Computed values

Crystal	Space group	System	Theory	Remark	Result	measured
RbK₂SnSb₃	Cm, no. 8	(010) facet, 8.6 Å thick	HSE06	-	calculated lowest direct band-gap energy E_dir 0.397 eV	-
CaMgSb2	-	(100) film, about 9 Å thick ({100} on the underlying tetragonal axes), with Cd for the outermost Mg	HSE06	-	calculated lowest direct band-gap energy E_dir 0.519 eV	-
ZnAlPS	-	(112̄0) thin film, ≈13-Å-thick layer with the outermost P substituted by As, indices in the ordered crystal's lattice basis	HSE06	-	calculated lowest direct band-gap energy E_dir 2.799 eV	-
NaPSe₃	P1̄, no. 2	-	r2SCAN	-	calculated lowest direct band-gap energy E_dir 1.730 eV	-
GeP	R-3m	-	HISS	doubtful	calculated lowest direct band-gap energy E_dir 1.993 eV	GeP (C2/m): band gap = 0.9 eV
CdZn₄S₂Te₃	R3m, no. 160	-	PBEsol	-	calculated lowest direct band-gap energy E_dir 0.402 eV	-
Sn3GeO8	Immm	-	HSEsol	-	calculated lowest direct band-gap energy E_dir 2.837 eV	-
LuScS₂Br₂	Pmm2, no. 25	-	HISS	-	calculated lowest direct band-gap energy E_dir 3.824 eV; hole effective mass (harmonic mean over directions) 0.600 m_0	-